Computed values

When monoclinic Ba4Co3Ga8Ni (space group Cm, No. 8) is calculated with PBEsol, the calculated band-gap energy is 0.0 eV.
We ran WC on cubic INaO6Sr2 (space group Fm-3m, No. 225) and found that its Voigt–Reuss–Hill shear modulus is 60.36 GPa, its E_VRH is 149.1 GPa, its elastic stiffness coefficient c11 is 201.5 GPa, its elastic stiffness coefficient c12 is 39.95 GPa, its elastic stiffness coefficient c44 is 49.58 GPa and its Poisson's ratio (Voigt–Reuss–Hill average) is 0.235.
When the (10-10) surface of Ta2Ni3Al (space group P63/mmc) (12.6 Å film) is calculated with EAM (force field), the specific surface energy is 2.1 J m-2.
We ran SevenNet-0 (machine-learned potential) on the (110) surface of IrCoCuAl (space group F-43m) (4.1 Å film) and found that its specific surface energy is 1.8 J m-2.
When tetragonal Al4GaN5 (space group I-4, No. 82) is calculated with PET-MAD-S 1.6+D3(BJ) (machine-learned potential) (remark: without LO-TO splitting), the maximum zone-center phonon frequency (no LO-TO splitting) is 736 cm-1.
When a V_Pt[0] center (next to 4 Cr and 8 Pt) in tetragonal CrPt6Y (space group P4/mmm, No. 123) (32-atom supercell, elemental reference states) is calculated with r²SCAN, the defect formation energy is 1.8 eV.
We ran r²SCAN on a (110)-oriented tetragonal CdSe2Sn surface (space group P4/mmm, No. 123) (t_film = 11.6 Å) (remark: doubtful: it includes the strain energy of another functional's geometry) and found that its specific surface energy is 0.2 J m-2.
We ran r2SCAN+SOC on Hf4GePN2 (space group P-6m2) and found that its D(E) averaged from about 0.2 eV below to about 0.2 eV above EF is 0.258 states/eV per atom.
When a Ge_V center in scheelite-type yttrium vanadate (1-in-4 replacement) is calculated with PBEsol+U, the cell spin magnetic moment is 1 Bohr magnetons and the largest on-site spin moment is 0.144 Bohr magnetons.
We ran PBEsol+DMFT on a (11-20)-oriented rhombohedral AlCuF6 surface (space group R-3, No. 148) (t_film = 9.7 Å) and found that its maximum dynamically screened moment of a d shell in the paramagnetic state is 1.825 Bohr magnetons and its max. d-shell μ_inst is 1.866 Bohr magnetons.
We ran PBEsol on Co substituting for Ru (site 2 of 2) in RuCu3O6 (space group R-3) (1 in 4) and found that its D(E) averaged from about 0.4 eV below to about 0.4 eV above EF is 0.676 states/eV per atom, its spin polarization near the Fermi level is 1.85 %, its cell spin magnetic moment is 0.795 Bohr magnetons and its largest on-site spin moment is 0.381 Bohr magnetons.
When a Hf_Ti[0] center in hexagonal Hf3Sb3Ti2 (space group P6_3/mcm, No. 193) (32-atom supercell, elemental reference states) is calculated with r2SCAN+SOC (remark: doubtful: it includes the strain energy of another functional's geometry), the defect formation energy is 0.3 eV.
When a Li_Ag center in tetragonal Ag2Au2Sr (space group I4/mmm, No. 139) (1-in-10 replacement) is calculated with r2SCAN+SOC (remark: doubtful: it includes the strain energy of another functional's geometry), the substitutional energy is -0.6 eV.
When trigonal AlAs6In5 (space group P31m, No. 157) is calculated with N12-SX, the calculated Eg^dir is 0.905 eV.
Experiment gives LaTaO4 (Cmc21) a = 3.931, b = 14.793, c = 5.618 Å (diffraction, on the paper's own axes). We ran PBEsol on orthorhombic LaTaO4 (lanthanum orthotantalate) (space group Cmc2_1, No. 36) and found that its lattice parameter a is 3.941 Å, its lattice constant b is 14.66 Å and its unit cell dimension c is 5.602 Å.
We ran r2SCAN+SOC on the (100) surface of Ba2Sc2Sb2P (space group I4/mmm) (4.9 Å film) and found that its D(E) averaged from about 0.2 eV below to about 0.2 eV above EF is 1.048 states/eV per atom.
We ran vdW-DF-cx on a Se_O center (next to 2 Al and 2 Mg) in calcium titanate-type magnesium aluminium oxide (1-in-40 replacement) (remark: doubtful: it includes the strain energy of another functional's geometry) and found that its substitutional energy is 8.0 eV.
We ran r²SCAN on a Mg_Ag center in trigonal AgF6KSi (space group P312, No. 149) (1-in-6 replacement) and found that its average bond length at the dopant site (6 nearest neighbors) is 1.985 Å and its volumetric strain based on volume per atom is -5.410 %.
When a (100)-oriented triclinic RuSe4W2 surface (space group P-1, No. 2) (t_film = 13.1 Å) is calculated with HSE06, the electron affinity (EA) is 4.1 eV.
We ran HSE06 on a V_Zn[0] center in tetragonal MgS2Zn (space group P-4m2, No. 115) (in-plane strain: +1.5% biaxial, plane: (001), cell size: 32 atoms, μi = μi(pure element)) (remark: doubtful: it includes the strain energy of another functional's geometry) and found that its defect formation energy is 5.6 eV.
We ran HSE12s on a (100)-oriented tetragonal Cl5Cs2MoO surface (space group I4mm, No. 107) (t_film = 7.2 Å) and found that its electron affinity (EA) is 3.9 eV.
When a (001)-oriented orthorhombic Mg2PtSr surface (space group Cmcm, No. 63) (t_film = 12.2 Å) is calculated with PBEsol, the D(E) averaged from about 0.2 eV below to about 0.2 eV above EF is 0.534 states/eV per atom.
When a (10-10) slab of AlCCrTa (approximately 8 Å thick, indexed in the unit cell of the ordered structure) is calculated with HISS, the D(E) averaged from about 0.2 eV below to about 0.2 eV above EF is 0.248 states/eV per atom, the spin polarization near the Fermi level is 19.33 % and the largest on-site spin moment is 2.951 Bohr magnetons.
When GeSiC3 (space group Imm2) is calculated with r²SCAN, the lattice parameter a is 2.804 Å, the lattice constant b is 16.15 Å and the unit cell dimension c is 4.393 Å.